Simulation summary

Compound	Space group	measured	Method	Remark	Result
trigonal AsB3NP	P3m1, #156	-	PET-OMAD-S (machine-learned potential)	-	elastic modulus C44 128.1 GPa; isotropic Poisson ratio (VRH) 0.239; empirically predicted hardness H_V 16.89 GPa; longitudinal sound velocity v_l (polycrystalline) 8.947 km s⁻¹; transverse wave speed c_T in a polycrystalline solid 5.242 km s⁻¹; Debye temperature Θ_D from the average sound velocity 793.8 K
rhombohedral intermetallic PtCu2Co2	R3m, #160	-	EAM (force field)	-	elastic modulus C44 45.56 GPa; isotropic Poisson ratio (VRH) 0.350; longitudinal sound velocity v_l (polycrystalline) 4.247 km s⁻¹; transverse wave speed c_T in a polycrystalline solid 2.039 km s⁻¹; Debye temperature Θ_D from the average sound velocity 297.4 K
face-centered cubic gold	-	C44 42 GPa (fcc, 298 K), Poisson's ratio 0.42 (hard drawn), longitudinal speed of sound 3280 m/s (fcc, 293 K), transverse speed of sound 1.19 km/s (polycrystal), Debye temperature 162 K (fcc)	PBE	-	elastic modulus C44 39.45 GPa; isotropic Poisson ratio (VRH) 0.420; longitudinal sound velocity v_l (polycrystalline) 3.103 km s⁻¹; transverse wave speed c_T in a polycrystalline solid 1.149 km s⁻¹; Debye temperature Θ_D from the average sound velocity 147.6 K
tetragonal BCuGaS4	I-4, #82	-	MACE-MPA-0 (machine-learned potential)	-	elastic modulus C44 32.86 GPa
rhombohedral zinc tin nitride (ZnSnN2)	R3m, #160	-	PET-MAD-S 1.6 (machine-learned potential)	-	elastic modulus C44 52.41 GPa
hexagonal close-packed zinc	-	C44 38.3 GPa (hcp), Poisson's ratio 0.25 (298 K), longitudinal speed of sound 4114 m/s (hcp, polycrystal), transverse speed of sound 2421 m/s (293 K, rolled), Debye temperature 240 K (hcp, calorimetric)	MACE-MPA-0 (machine-learned potential)	-	elastic modulus C44 17.57 GPa; isotropic Poisson ratio (VRH) 0.322; longitudinal sound velocity v_l (polycrystalline) 3.440 km s⁻¹; transverse wave speed c_T in a polycrystalline solid 1.765 km s⁻¹; Debye temperature Θ_D from the average sound velocity 237.6 K
BaZnBiF	P4/nmm	-	PET-MAD-S 1.6+D3(BJ) (machine-learned potential)	doubtful: the cell is unstable against strain in DFT	elastic modulus C44 21.01 GPa; isotropic Poisson ratio (VRH) 0.277; longitudinal sound velocity v_l (polycrystalline) 3.046 km s⁻¹; transverse wave speed c_T in a polycrystalline solid 1.691 km s⁻¹; Debye temperature Θ_D from the average sound velocity 192.9 K
trigonal ordered In0.5Ga0.5N	P3m1, #156	-	BLYP	-	elastic modulus C44 61.16 GPa